Calculated properties

A (110)-oriented surface of antifluorite Na<sub>2</sub>S in Fm-3m (t<sub>film</sub> = 7.0 Å) was studied in HSE06@PBE, where its calculated direct band gap equals 3.075 eV.

Experimentally, bulk HfO2 (phase not stated) has a smallest direct gap of 5.9 eV. Within revPBE, a (110)-oriented surface of rutile HfO<sub>2</sub> (t<sub>film</sub> = 10.4 Å) is found to have a calculated direct band gap of 3.034 eV.

Within HSE06@PBE, a (11-20)-oriented surface of hexagonal KSr<sub>2</sub>AsI<sub>2</sub> in P-6m2 (t<sub>film</sub> = 9.0 Å) is found to have a calculated direct band gap of 1.402 eV.

A (100)-oriented surface of tetragonal HgCd<sub>2</sub>SeTe<sub>2</sub> in I-4m2 (t<sub>film</sub> = 6.9 Å) was studied in revPBE+D3, where its calculated direct band gap equals 1.079 eV.

In experiments on MgTe (F-43m), the band gap is 3.6 eV. Within HSEsol, rock-salt MgTe is found to have a calculated direct band gap of 2.845 eV.

Measurements on bulk WO3 (P21/c) find a smallest direct gap of 3.5 eV (direct optical gap, photoelectrochemical). Within HSEsol, a (11-20)-oriented surface of hexagonal WO<sub>3</sub> in P6/mmm (t<sub>film</sub> = 8.6 Å) is found to have a calculated direct band gap of 1.788 eV.

Experimentally, bulk PbS (rocksalt, Fm-3m) has a smallest direct gap of 0.41 eV (300 K, direct). Within hybrid DFT (HSE06), a (110)-oriented surface of galena (PbS) (t<sub>film</sub> = 14.6 Å) is found to have a calculated direct band gap of 0.521 eV.

Within DFT-LDA, a (11-20)-oriented surface of trigonal ordered Sc<sub>0.5</sub>Al<sub>0.5</sub>N in P3m1 (t<sub>film</sub> = 10.0 Å) is found to have a calculated direct band gap of 2.367 eV.